Calculated properties

Task: estimate the r2SCAN meta-GGA result for Vac$_\text{O}^{0}$ (site 2 of 2) in TaScMg$_2$O$_6$ [#146] (cell size N$_{atoms}$ = 40).
Answer: calculated widest gap near the Fermi level 3.113 eV and calculated gap between filled and empty levels 1.567 eV

Q: What does HSE06 hybrid DFT give for ZrHfO$_4$ [#141]?
A: The calculated widest gap near the Fermi level is 5.157 eV and the calculated gap between filled and empty levels is 5.157 eV.

Q: What does r2SCAN meta-GGA give for Li$_\text{Zn}$ in Zn$_3$N$_2$ [#206] (1 in every 24 substituted)?
A: The calculated widest gap near the Fermi level is 0.277 eV and the calculated gap between filled and empty levels is 0.000 eV.
Measurements on Zn3N2 (Ia-3) find an optical gap of 1.28 eV (film, optical transmission).

Task: estimate the GGA-PBEsol result for Te$_\text{Ta}$ in B-Ta$_2$O$_5$ (1 in every 8 substituted) (remark: doubtful).
Answer: calculated widest gap near the Fermi level 1.345 eV
When undoped Ta2O5 (orthorhombic) is measured, the band gap is 4.1 eV.

Q: What does DD-r²SCANH give for Se$_\text{Br}$ in AcOBr [#129] (25% Se doping)?
A: The calculated widest gap near the Fermi level is 3.277 eV, the calculated gap between filled and empty levels is 2.020 eV, the net spin moment of the cell is 1 μB and the largest spin moment on one atom is 0.706 μB.

Q: What does HISS give for Ag$_\text{Al}$ (6-fold site) in brownmillerite Al$_2$Ca$_2$O$_5$ (25% Ag doping) (remark: doubtful)?
A: The calculated widest gap near the Fermi level is 2.878 eV.

Q: What does HSE06 hybrid DFT give for a sheet of Pb$_2$CaO$_2$Cl$_2$?
A: The calculated widest gap near the Fermi level is 4.150 eV and the calculated gap between filled and empty levels is 4.150 eV.

Task: estimate the r2SCAN meta-GGA result for Te$_\text{Br}$ in LiBr [#136] (1 in every 16 substituted).
Answer: calculated widest gap near the Fermi level 3.296 eV and calculated gap between filled and empty levels 0.922 eV
Measurements on undoped LiBr (Fm-3m) find an optical gap of 7.2 eV (lowest absorption peak).

Q: What does GGA-PBEsol give for Zn$_2$KBO$_3$Br$_2$ [#155]?
A: The calculated widest gap near the Fermi level is 3.738 eV and the calculated gap between filled and empty levels is 3.738 eV.
When Zn2KBO3Br2 (R32) is measured, the optical gap is 6.01 eV (UV absorption edge).

Task: estimate the RS-DDH result for Cu$_\text{Ni}$ in NiLi$_2$O$_3$ [#12] (1 in every 8 substituted).
Answer: calculated widest gap near the Fermi level 1.672 eV, calculated gap between filled and empty levels 1.672 eV, net spin moment of the cell 1 μB and largest spin moment on one atom 0.472 μB

Q: What does r²SCAN+D4 give for NaCuS [P63/mmc]?
A: The calculated widest gap near the Fermi level is 0.817 eV and the calculated gap between filled and empty levels is 0.817 eV.

Q: What does HSE06 hybrid DFT give for Cl$_\text{Se}$ (site 1 of 4) in Cd$_3$MgSe$_2$Te$_2$ [#156] (1 in every 12 substituted) (remark: doubtful: differences from other cells or methods may come from unequal k-meshes, smearings or other settings)?
A: The calculated widest gap near the Fermi level is 0.769 eV, the net spin moment of the cell is 0.000 μB and the largest spin moment on one atom is 0.000 μB.